DFT results

When LuZrSbO6 (P312) is calculated with r²SCAN, the ρ is 6.901 g/cm^3, the average nearest-neighbor distance is 2.035 Å, the length of lattice vector a is 5.338 Å, the lattice parameter c is 4.719 Å and the average of the 6 shortest interatomic distances from the Zr site is 2.101 Å. We ran GGA-PBEsol on HfAu$_2$Al (Fm$\bar{3}$m, #225) and found that its calculated band gap E$_g$ is 0.0 eV. When CuHg$_2$GaTeS$_3$ (Cm, #8) is calculated with PET-OMat-S (machine-learned potential), the Voigt–Reuss–Hill shear modulus is 21.18 GPa, the Young's modulus (Voigt–Reuss–Hill average) is 55.93 GPa, the highest Gamma-point phonon wavenumber of the calculated cell is 296.4 cm^-1, the ΔH$_{mix}$ relative to CuHg$_2$GaTe$_4$ (I$\bar{4}$2m) and CuHg$_2$GaS$_4$ (I$\bar{4}$2m) is 21.50 meV atom⁻¹, the isotropic Poisson ratio (VRH) is 0.320 and the longitudinal wave velocity of the polycrystalline aggregate is 3.564 km s⁻¹. We ran r²SCAN+rVV10 on NiAuIn$_4$ (P4/mmm, #123) and found that its formation energy from the elements is -0.2 eV atom⁻¹. We ran HSE on LiCaP (P4/nmm, #129) and found that its calculated E$_g$^dir is 1.904 eV. When ordered Mg$_{0.5}$Hg$_{0.5}$S (R$\bar{3}$m, #166) is calculated with LDA, the CBM effective mass is 0.38 m0. We ran HSEsol on In2Ga5P4As3 (Cm) and found that its calculated E$_g$^dir is 1.583 eV and its m$_h$* (harmonic average over directions) is 0.205 m0. When cubic ReO3 (Pm-3m) (+1.5% uniaxial strain along [111], other dimensions held) is calculated with LDA (VWN), the electronic DOS in a window of about ±0.2 eV centered on the Fermi energy is 0.223 states/eV per atom and the mean magnitude of the group velocity on the Fermi surface is 8.589 10⁵ m/s. When Y$_2$Co$_2$Ga (Immm, #71) is calculated with HSE, the electronic DOS in a window of about ±0.2 eV centered on the Fermi energy is 0.519 states/eV per atom. When K2NiF4-type Sr$_2$VO$_4$ (under biaxial strain of +0.8% in the (100) plane) is calculated with r²SCAN, the lattice parameter c is 12.81 Å, the ρ is 5.214 g/cm^3, the average nearest-neighbor distance is 2.106 Å, the shortest Sr–neighbor distance in the first coordination shell is 2.517 Å, the d$_{max}$ from Sr to its first coordination shell is 2.690 Å and the strain perpendicular to the (100) plane is -0.520 %. As measured, unstrained Sr2VO4 (I4/mmm) has a = 3.837, c = 12.543 Å (powder, 280 K, high-resolution synchrotron XRD). We ran B3LYP on InAl$_2$N$_3$ (P$\bar{3}$m1, #164) (uniaxial [1$\bar{1}$00] strain of +1%) and found that its calculated band gap E$_g$ is 4.1 eV. When LaAuGa3 (I4mm) (on the lattice of LaNiGa3) is calculated with LAK, the calculated band gap E$_g$ is 0.0 eV.